First-principles data

[HSE06 hybrid DFT] cubic rhenium(VI) oxide, under an applied pressure of 3 GPa: computed E_g = 0.00 eV; vs experiment: ReO3 (Pm-3m) at ambient pressure: band gap = 0 eV (a metal, no gap)
[HSE03] MgYAlSi2 (space group P3m1): volume = 21.2 Å3/atom
[r2SCAN meta-GGA] CoFe2Zn (space group P4mm, No. 99): density ρ = 8.205 g cm⁻³, mean NN distance = 2.477 Å, unit-cell edge length a = 2.984 Å, unit cell dimension c = 5.363 Å, mean first-shell distance ⟨R⟩ for the Fe site = 2.598 Å
[WC] AlNiZr (space group P6_3/mmc, No. 194): mean density of states in a window of roughly ±0.2 eV centred on E_F = 0.539 states/eV per atom
[BLYP] Au3BLa (space group Pm-3m, No. 221): mean density of states in a window of roughly ±0.2 eV centred on E_F = 0.460 states/eV per atom
[DFT (PBEsol)] NaAlSe2 (space group I-42d): CBM effective mass = 0.22 m0
[PBEsol0] CuLaS2 (space group Pmma, No. 51): computed minimum direct band gap = 1.916 eV
[BEEF-vdW] GaIn3 (space group Pm-3m, No. 221), in the In3Sn lattice (remark: doubtful): mean density of states in a window of roughly ±0.2 eV centred on E_F = 0.676 states/eV per atom, ⟨v_F⟩ = 8.234 10⁵ m/s